Calculated properties

crystal, symmetry, functional, remark, average volume per atom [Å³/atom], measured
cryolite-type K3YF6, "P21/c, no. 14", B3LYP, -, 19, -
B2 HfCo, Pm-3m, DFT-LDA, -, 15, volume 15.84 Å³/atom (diffraction)
triclinic NbBr5, "P-1, no. 2", PBE+D3, -, 31, "volume 30.28 Å³/atom (215 K, diffraction)"
orthorhombic BaY2ZnO5, "Pnma, no. 62", HSEsol, -, 13, volume 13.81 Å³/atom (diffraction)
α-BeCl2, Ibam, GGA-PBEsol, -, 26, volume 22.58 Å³/atom (diffraction)
orthorhombic Cs2AgVS4, "Fddd, no. 70", PBE0, -, 32, volume 30.87 Å³/atom (diffraction)
L10 MnPt, -, GGA-PBEsol, -, 14, volume 14.66 Å³/atom (diffraction)
cubic BaTiO3, -, revPBE+D3, -, 13, volume 12.89 Å³/atom (diffraction)
tetragonal Mn15Si26, "I-42d, no. 122", DFT-LDA, -, 11, volume 12.18 Å³/atom (diffraction)
CsCl-type RuAl, -, rev-vdW-DF2, -, 13, volume 13.39 Å³/atom (diffraction)
sulvanite Cu3NbS4, "P-43m, no. 215", vdW-DF3-opt2, -, 20, "volume 20.80 Å³/atom (294 K, diffraction)"
alpha-SnSe, Pnma, RPBE, -, 31, SnSe (Fm-3m): volume 27.27 Å³/atom (diffraction)
monoclinic GaBr3, "P21/c, no. 14", revTPSS, it relaxed far from the starting structure, 53, volume 32.76 Å³/atom (diffraction)
KAg2PS4, I-42m, r²SCAN, -, 23, volume 22.56 Å³/atom (diffraction)
full-Heusler Mn2VGa, -, revTPSS, -, 12, volume 14.15 Å³/atom (diffraction)
rock-salt ThC, Fm-3m, r²SCAN, -, 19, -